Calculated properties

HISS run on OTi₆ (P-31m), uniaxial strain ∥ [11-20]: +2%, transverse dimensions constant finished: density of states within about 0.2 eV of the Fermi level = 0.449 states/eV per atom, energy relative to the unstrained cell = 5.182 meV/atom, uniaxial stress, positive in tension = 5.380 GPa
r2SCAN run on Cu3WAs2 (P-4m2) finished: theoretical band gap = 0.00 eV
r2SCAN run on Bi₂O₇Si₂ (C2/m) finished: static permittivity = 17.8
HSE06 run on CaPt₅ (P6/mmm), keeping the CePt₅ lattice finished: density of states within about 0.2 eV of the Fermi level = 0.435 states/eV per atom
MACE-MPA-0 (machine-learned potential) run on LaOPZn (R-3m) finished: volume = 18.6 Å³ per atom
PET-OMat-S (machine-learned potential) run on BrCl₃KPdTl (Pm) finished: energy of formation = -1.22 eV per atom
r2SCAN run on AgBa₂O₄Sc (P4/mmm) finished: volume = 17.9 Å³ per atom
PBEsol run on CsAlS2 (C2/c), +0.8% uniaxial strain along [010] finished: lowest optical phonon at the zone centre (negative if imaginary) = 36.31 cm⁻¹, mean electronic relative permittivity = 3.608, long-wavelength refractive index (mean over directions) = 1.899
LDA run on K2Cd2OSe2 (C2/m) finished: volume = 23.6 Å³ per atom
r2SCAN run on ZnTiN2 (P3m1), on the lattice of ZnHfN2 finished: mean distance to the nearest neighbour = 2.064 Å, mean distance from the Ti site to its 6 nearest neighbours = 2.178 Å
TM run on ScZr₄ (I4/m) finished: energy of formation = 0.04 eV per atom
PBEsol run on SeTeZn₂ (P3m1) finished: volume = 25.1 Å³ per atom
r²SCAN0 run on Al₂AsP (P-4m2) finished: theoretical band gap = 3.02 eV
HSE06 run on PtTaZr (P4/nmm) finished: bulk modulus = 172 GPa
DD-RSH-CAM run on BaCa2Br6 (P-31m) finished: theoretical band gap = 7.62 eV
PBEsol run on Tl2TeCl2Br4 (I4/m) finished: hole mass (harmonic mean over directions) = 2.435 m_e
PBEsol run on LiZnN (F-43m) finished: volume = 9.6 Å³ per atom [experimental value: volume 9.67 Å³/atom (diffraction)]
HSE06 run on Ca2OTe (I-42d), on the lattice of Cd2OTe finished: theoretical smallest direct gap = 3.254 eV
r2SCAN run on HfZrGe2O8 (I-4m2), +1.5% biaxial strain in the (100) plane finished: theoretical smallest direct gap = 4.874 eV
PBEsol run on CGaHfNb (P6₃mc) finished: density of states within about 0.2 eV of the Fermi level = 0.268 states/eV per atom, shear modulus (Hill average) = 111.8 GPa, Young's modulus (Hill average) = 275.9 GPa, elastic constant C11 = 320.1 GPa, elastic constant C12 = 99.07 GPa, elastic constant C13 = 111.6 GPa
WC run on As₂Fe₂O₇ (C2/m) finished: net moment = 0.73 μB per atom
PET-MAD-S 1.6+D3(BJ) (machine-learned potential) run on CsF₃K₂ (P-3m1) (remark: without LO-TO splitting) finished: top optical phonon = 281 cm⁻¹
LDA run on BeCdP₄Sn₂ (I-4) finished: theoretical smallest direct gap = 0.712 eV
PBEsol run on SrClBr (R-3m), -0.5% biaxial strain in the (11-20) plane finished: static permittivity = 8.1
PBEsol run on Ta₂V (P-3m1), keeping the VMo₂ lattice finished: density of states within about 0.2 eV of the Fermi level = 1.342 states/eV per atom, mean Fermi velocity = 3.521 10⁵ m/s, Drude plasma energy (mean over directions) = 7.613 eV, Drude plasma energy (in the basal plane) = 7.454 eV, Drude plasma energy (along c) = 7.923 eV, resistivity times mean free path, ρλ (mean over directions) = 4.576 10⁻¹⁶ Ω m²
MACE-MPA-0 (machine-learned potential) run on AlCuO₄Si (Imma) finished: lowest optical phonon at the zone centre (negative if imaginary) = -45.95 cm⁻¹
r2SCAN run on B20 nickel monosilicide (remark: without LO-TO splitting) finished: top optical phonon = 388 cm⁻¹ [experimental value: NiSi (Pnma): highest zone-centre phonon 398 cm⁻¹ (film, Raman scattering at room temperature)]
optB88-vdW run on Ag₃CuTi₂ (P-6m2) finished: volume = 16.2 Å³ per atom
PBEsol run on Mg₄SeTe₃ (R3m) finished: lowest optical phonon at the zone centre (negative if imaginary) = 29.06 cm⁻¹
vdW-DF2 run on cadmium tin diarsenide (CdSnAs₂) (P-4m2) finished: volume = 32.4 Å³ per atom
PBEsol run on AlPtNiZn (I-4m2) finished: resistivity times mean free path, ρλ (mean over directions) = 10.47 10⁻¹⁶ Ω m², resistivity times mean free path, ρλ (in the basal plane) = 15.07 10⁻¹⁶ Ω m², resistivity times mean free path, ρλ (along c) = 6.506 10⁻¹⁶ Ω m², Poisson's ratio (Hill average) = 0.337, longitudinal speed of sound in a polycrystal = 5.032 km/s, transverse speed of sound in a polycrystal = 2.496 km/s
r2SCAN run on Mg3Cu2In (P4/mmm) finished: volume = 17.6 Å³ per atom